Simulation summary

PBEsol gives zinc blende GaP (at 1 GPa) a cell volume per atom of 19.9 Å3/atom. When GaP (F-43m) at ambient pressure is measured, the volume is 20.24 Å³/atom (diffraction). PBEsol gives MoSiAs (P4/nmm) a cell volume per atom of 15.1 Å3/atom. PBEsol gives rock salt TiC a cell volume per atom of 9.9 Å3/atom. In experiments on it, the volume is 10.13 Å³/atom (diffraction). PET-MAD-S 1.6 (machine-learned potential) gives wurtzite ZnO (at 8 GPa) a cell volume per atom of 11.2 Å3/atom. When ZnO (P63mc) at ambient pressure is measured, the volume is 11.90 Å³/atom (293 K, diffraction). PBE+D3(BJ) gives rutile GeO2 (P4_2/mnm) (-1.2% biaxial strain in the (001) plane) a cell volume per atom of 9.4 Å3/atom. Experiment gives unstrained GeO2 (P42/mnm) a volume of 9.22 Å³/atom (diffraction). PBEsol predicts that SnSi5 (I-4m2) (-1.5% biaxial strain in the (001) plane) has a cell volume per atom of 21.8 Å3/atom. PET-OMat-S (machine-learned potential) predicts that zinc blende BN (+3% uniaxial strain along [110]) has a cell volume per atom of 6.1 Å3/atom. Experiment gives unstrained BN (F-43m) a volume of 5.91 Å³/atom (diffraction). r2SCAN predicts that HfZr2CN2 (P-3m1) has a cell volume per atom of 12.3 Å3/atom.